Simulation summary

Calculations on Ho3Fe2Si3 (space group Cmcm) with PBE yield an average volume per atom of 18.0 Å³/atom.
With revPBE, we obtain for Pt3Au (space group Pm-3m) an average volume per atom of 16.3 Å³/atom.
With PBEsol, we obtain for RuCo3Si4 (space group R3) ((0001)-plane biaxial strain: +2%) an average volume per atom of 11.5 Å³/atom.
Calculations on C15 TaV2 (space group Fd-3m) with PET-OMAD-S (machine-learned potential) yield a longitudinal sound velocity vl (polycrystalline) of 4.762 km/s, an aggregate shear-wave velocity VS of 2.127 km/s and an elastic-constant Debye temperature TD of 292.4 K. When TaV2 (Fd-3m) is measured, the Debye temperature is 295 K (polycrystal, from elastic constants, resonant ultrasound spectroscopy).
With r2SCANh, we obtain for TiCoBi (space group F-43m) (on the lattice of ZrCoBi) a net magnetic moment μ of 0.00 μ_B/atom.
Calculations on a 2D sheet of Hf2TiS3Se3 with LDA yield a conduction band minimum below the vacuum level of 5.54 eV.
With r2SCAN, we obtain for BaSrZr2O6 (space group Cmmm) (remark: doubtful: it includes the strain energy of another functional's geometry) an E − E(Amm2) of -0.84 meV per atom.
With r2SCAN, we obtain for TaW4Mo3 (space group Cmmm) (+2% uniaxial strain parallel to [010]) a longest Mo–neighbour distance in the first coordination sphere of 2.795 angstrom and an average lateral strain of -0.554 %.
Calculations on a 2D sheet of YInS2Cl2 with HSE06@PBE yield a calculated smallest valence-to-conduction band gap at the same k-point of 3.994 eV.
Calculations on ordered Ga0.375Al0.625N (space group P3m1) (ordered P3m1 structure with 25% unlike-atom pairs) with r2SCAN (remark: doubtful: it includes the strain energy of another functional's geometry) yield an E_form of -1.30 eV per atom.
Calculations on α-WSi2 with optB88-vdW yield an average volume per atom of 13.9 Å³/atom. Experimentally, it has a volume of 13.48 Å³/atom (diffraction).
With WC, we obtain for MgZn3O4 (space group P3m1) (+0.8% biaxial strain in the (0001) plane) an electron band mass of 0.19 mₑ.
With PBEsol, we obtain for PbSi3Ge4 (space group Amm2) (+4.5% [001]/[010] shear strain) a calculated band gap of 0.00 eV.
With PET-OMAD-S (machine-learned potential), we obtain for Mo2Co (space group Fm-3m) an average volume per atom of 15.3 Å³/atom.
Calculations on Ge5C (space group P3m1) with PBEsol yield a calculated density of 5.396 g cm⁻³, an average nearest-neighbor distance ⟨dNN⟩ of 2.230 angstrom, an a of 3.774 angstrom, a lattice parameter c of 9.359 angstrom and a mean distance between the carbon site and the 4 closest atoms of 2.184 angstrom.
With PBEsol, we obtain for B2 WMo (space group Pm-3m) (-3% uniaxial strain along [111]) an average volume per atom of 15.4 Å³/atom.
With r2SCAN, we obtain for rutile TiO2 (space group P42/mnm) (-3% (001) biaxial strain, out-of-plane dimension fixed) an electron band mass of 0.84 mₑ. When unstrained TiO2 (anatase, I41/amd) is measured, the electron mass is 1 m_e (smallest effective mass, slightly oxygen-deficient).
With rev-vdW-DF2, we obtain for InB3N4 (space group P-6m2) an average volume per atom of 12.1 Å³/atom.
Calculations on In3Ga2AlP6 (space group P3m1) with PBEsol yield an average volume per atom of 22.7 Å³/atom.
With rSCAN, we obtain for ordered Sc0.8Al0.2N (space group I4/mmm) an electron band mass of 0.25 mₑ.
With rev-vdW-DF2, we obtain for W2Se3Te (space group P-3m1) an average volume per atom of 21.8 Å³/atom.
With PBE+U, we obtain for Ca2MnCr3O9 (space group P21/m) an average volume per atom of 10.7 Å³/atom.
With PBEsol, we obtain for NbW2Si6 (space group Fmmm) (-2% uniaxial strain parallel to [001]) an average volume per atom of 13.5 Å³/atom.
With PBEsol, we obtain for Li2TaVO6 (space group R-3) (remark: doubtful: it includes the strain energy of another functional's geometry) an E_form of -2.53 eV per atom.
With r2SCAN, we obtain for Ag3BO3 (space group R32) (+2.4% uniaxial strain parallel to [0001]) an a of 10.03 angstrom, a lattice parameter c of 3.260 angstrom, a calculated density of 6.713 g cm⁻³, an average nearest-neighbor distance ⟨dNN⟩ of 1.716 angstrom, a shortest B–X distance (X in the first shell) of 1.375 angstrom and a longest B–neighbour distance in the first coordination sphere of 1.375 angstrom. In experiments on unstrained Ag3BO3 (R32), a = 9.873, c = 3.381 Å (single crystal, X-ray diffraction).
Calculations on 4H-ZnS with AM05 yield a calculated band gap of 2.50 eV. As measured, it has a band gap of 3.85 eV (4H).
Calculations on Eu2ZnSe3 (space group I4/mmm) with rev-vdW-DF2 yield a maximum local spin moment of 6.492 μ_B.
With PBE, we obtain for VN (space group I4/mmm) a net magnetic moment μ of 0.00 μ_B/atom.
Calculations on Co3NiSi4 (space group R3) with LDA yield a N(E) within ~0.2 eV of EF of 0.382 states/eV per atom.
With PBE, we obtain for PtCuAl (space group I4mm) (remark: doubtful: it includes the strain energy of another functional's geometry) an E_form of -0.54 eV per atom.
With optB86b-vdW, we obtain for Ir2P (space group Fm-3m) a calculated band gap of 0.00 eV.
With PBE, we obtain for Co2CuIn (space group P3m1) (remark: doubtful) a spin polarization P close to the Fermi level of -51.32 %.